1. As5Te7I (space group P1): r2SCAN+rVV10 calculated max. energy gap near EF 0.377 eV, calculated occupied-unoccupied gap 0.377 eV
2. TiAlSiN (space group #186), (10-10) surface plane, 7.4-Å-thick slab: LDA (remark: doubtful: it includes the strain energy of another functional's geometry) surface energy 1.51 J/m^2
3. TaSe2 (space group P-6m2): HSE06+D3(BJ) density of electronic states g(E) within roughly 0.4 eV on either side of the Fermi level 0.549 states/eV per atom
4. NiSrSiN (space group #129), As_{N} center, 1 out of 8: r²SCAN ΔE_sub 2.12 eV
5. Al8Ag4Y (space group #12): MS2 density of electronic states g(E) within roughly 0.4 eV on either side of the Fermi level 0.293 states/eV per atom
6. Mo2C (space group #58), (010) surface plane, 5.2-Å-thick slab: r2SCAN+SOC work function Φ 3.64 eV; vs experimental value: Mo2C (phase not stated): work function 4.74 eV
7. GaMnGe (space group #139): MACE-MPA-0 (machine-learned potential) (remark: without LO-TO splitting) highest optical phonon frequency at Γ 213 cm⁻¹
8. Ni3P (space group #63), (001) surface plane, 9.9-Å-thick slab: OFR2 work function Φ 4.10 eV
9. AlMn3Nb2 (space group #194), Zr_{Nb} center, 1 out of 12: GGA-PBEsol unit-cell parameter a 4.826 angstrom, c 7.993 angstrom, mean dopant-site bond length (CN = 16) 2.894 angstrom, ΔV/V (per-atom volumes) 0.650 %
10. alpha-PbO2-type SnO2 (space group Pbcn), P substituting for Sn, 1 in 8: r2SCAN+D3(BJ)-ATM calculated max. energy gap near EF 1.504 eV, calculated occupied-unoccupied gap 0.000 eV; vs experimental value: SnO2 (Pbcn): band gap 3.74 eV (film, optical transmission)
11. WAgCu, (100) film, about 11 Å thick, with Ru for the outermost Ag: r²SCAN work function Φ 4.65 eV
12. PbMgSe2 (space group #12), (100) surface plane, 10.1-Å-thick slab: r²SCAN surface energy 0.70 J/m^2